Simulation summary

DFT-r2SCAN gives tetragonal TaW₆Nb (P4/mmm) a cell volume per atom of 16.3 Å³/atom. DFT-HSE06 predicts that orthorhombic Sr₂Cu₃O₅ (Cmmm) (+0.8% uniaxial strain along [100]) has a cell volume per atom of 13.3 Å³/atom. As measured, KNbO3 (P4mm) has a volume of 12.98 Å³/atom (diffraction). DFT-HSE06 predicts that cubic perovskite potassium niobium oxide has a cell volume per atom of 12.6 Å³/atom. PET-OMat-S (machine-learned potential) predicts that rhombohedral TiW₂Mo₄Al (R3m) (+2% uniaxial strain along [0001]) has a cell volume per atom of 15.8 Å³/atom. As measured, Sr2PbO4 (Pbam) has a volume of 15.47 Å³/atom (diffraction). PBEsol+D3(BJ) gives orthorhombic strontium orthoplumbate (Cmce) a cell volume per atom of 15.8 Å³/atom. GFN1-xTB (tight binding) gives Al5NPAs3 (R3m) (at 6 GPa) a cell volume per atom of 18.4 Å³/atom. DFT-HSE06 gives CrAsS2 (C2/m) a cell volume per atom of 19.1 Å³/atom. DFT-r2SCAN predicts that tetragonal Zr₅Se₄ (I4/m) (-2% uniaxial strain along [110]) has a cell volume per atom of 22.1 Å³/atom. DFT-r2SCAN predicts that monoclinic In₂AlGa₂P₄As (Cm) (+1.2% uniaxial strain along [100]) has a cell volume per atom of 22.9 Å³/atom. DFT-HSE06 gives BeCaO2 (I-42d) (+0.5% biaxial strain in the (001) plane) a cell volume per atom of 10.2 Å³/atom. DFT-HSE06 gives monoclinic CdZn₄Se₃Te₂ (Cm) (+1.6% biaxial strain in the (001) plane) a cell volume per atom of 26.9 Å³/atom. In experiments on C4H5NO3 (P212121) at ambient pressure, the volume is 9.60 Å³/atom (295 K, diffraction). HSE06+D3 predicts that orthorhombic C₄H₅NO₃ (P2₁2₁2₁) (at 4 GPa) has a cell volume per atom of 7.8 Å³/atom. MACE-MPA-0 (machine-learned potential) predicts that trigonal RbFeO₆I (P312) has a cell volume per atom of 18.0 Å³/atom. MACE-MPA-0 (machine-learned potential) predicts that monoclinic KO₂I (C2/c) has a cell volume per atom of 22.6 Å³/atom. In the lab, CuO (C2/c) shows a volume of 10.13 Å³/atom (diffraction). DFT (LDA) predicts that monoclinic copper(II) oxide (C2/m) has a cell volume per atom of 9.4 Å³/atom. DFT-r2SCAN gives tetragonal Li₃RhO₄ (I4/mmm) a cell volume per atom of 10.2 Å³/atom.